Computed values

CaMgAg₄Si₂S₈ (space group Amm2) by PET-OMat-S (machine-learned potential) => average volume per atom 23 Å^3/atom
TaWSSe3 (space group P-3m1), at 4 GPa by rVV10 => average volume per atom 20 Å^3/atom
C6H18Cl4P2Si (space group P21/c), at 2 GPa by rVV10 => average volume per atom 10 Å^3/atom; vs measured: C6H18Cl4P2Si (P21/c) at ambient pressure: volume = 11.17 Å³/atom (120 K, diffraction)
ScAlPAs (space group I4₁md) by DFT-r2SCAN => average volume per atom 19 Å^3/atom
FeS₆F₂ (space group P-1), spins alternating (010) planes by rev-vdW-DF2 => average volume per atom 19 Å^3/atom
Hf₃GeC₂ (space group P6₃/mmc) by PET-MAD-S 1.6 (machine-learned potential) => average volume per atom 15 Å^3/atom
Zn2MnPN4 (space group Amm2) by MACE-MPA-0 (machine-learned potential) => average volume per atom 11 Å^3/atom
caesium hexafluorouranate(V) (space group R-3) by DFT-r2SCAN => average volume per atom 19 Å^3/atom; vs measured: volume = 19.58 Å³/atom (diffraction)
Cr2TaNbC4 (space group R-3m), R-3m order with 20% unlike pairs by DFT-PBEsol => average volume per atom 10 Å^3/atom
diantimony tritelluride (space group P-3m1), +1% uniaxial strain along [1-100] by rev-vdW-DF2 => average volume per atom 34 Å^3/atom; vs measured: unstrained Sb2Te3 (R-3m): volume = 31.97 Å³/atom (302 K, diffraction)
Ti₆In₂N (titanium indium nitride) (space group P-3m1) by DFT-HSE06 => average volume per atom 16 Å^3/atom
ScSe₂ (scandium selenide) (space group C2/m) by DFT-PBEsol => average volume per atom 23 Å^3/atom
Sc₂Pt₈P (scandium platinum phosphide) (space group P4/mmm) by N12 => average volume per atom 15 Å^3/atom
Ru-Al compound RuAl₂ (space group Cmcm) by DFT-PBEsol => average volume per atom 14 Å^3/atom
SrLaCuS₃ (strontium lanthanum copper sulfide) (space group Cmcm), +1.6% uniaxial strain along [010] by PET-OMAD-S (machine-learned potential) => average volume per atom 23 Å^3/atom
AuSi₂ (gold silicide) (space group I4/mmm) by SevenNet-0 (machine-learned potential) (remark: doubtful: it relaxed to a cell whose proportions differ from the given one's by over 8%) => average volume per atom 17 Å^3/atom
CePtSi (cerium platinum silicide) (space group I4₁md), at 3 GPa by DFT-r2SCAN => average volume per atom 20 Å^3/atom
BaAlAsPO₈ (space group P3m1) by DFT-HSE06 => average volume per atom 14 Å^3/atom
In₂ZnSiO₄ (space group C2/m) by GAM => average volume per atom 13 Å^3/atom
C14H4S12 (space group P-1), -1.2% biaxial strain in the (010) plane by r²SCAN+D3(BJ) => average volume per atom 15 Å^3/atom; vs measured: unstrained C14H4S12 (P-1): volume = 15.67 Å³/atom (292 K, diffraction)
Ca₂Ni₃CuSnSi (space group P3m1) by DFT-PBEsol => average volume per atom 18 Å^3/atom
indium orthoniobate (space group Cc) by DFT-HSE06 => average volume per atom 12 Å^3/atom; vs measured: InNbO4 (P2/c): volume = 11.96 Å³/atom (diffraction)
Cu-Ru-Al compound Cu₅RuAl₆ (space group Cmmm) by DFT-PBEsol => average volume per atom 13 Å^3/atom
Nb6AlGa (space group Pm-3) by mBEEF => average volume per atom 17 Å^3/atom
Ta2PtSiGe (space group I4/m) by N12 => average volume per atom 15 Å^3/atom
La-Fe-Ir-Sn compound LaFeIrSn₂ (space group I-4m2) by MACE-MPA-0 (machine-learned potential) (remark: not the ground state) => average volume per atom 22 Å^3/atom
Ti-Nb-Ni-Al compound TiNbNiAl₅ (space group P2) by DFT-PBEsol => average volume per atom 15 Å^3/atom
Pd-Al-Bi compound PdAl₃Bi₃ (space group I4mm) by DFT-r2SCAN => average volume per atom 23 Å^3/atom
Sn₄SSe₃ (space group Cmmm) by PET-OMat-S (machine-learned potential) => average volume per atom 27 Å^3/atom
KBa₂O₆I (space group R-3), +1.6% uniaxial strain along [11-20] by DFT-PBEsol => average volume per atom 16 Å^3/atom
Zn₆S₅Se (space group P31m) by PET-OMat-S (machine-learned potential) => average volume per atom 21 Å^3/atom
caesium nitrite (space group P3₁21) by DFT (LDA) => average volume per atom 18 Å^3/atom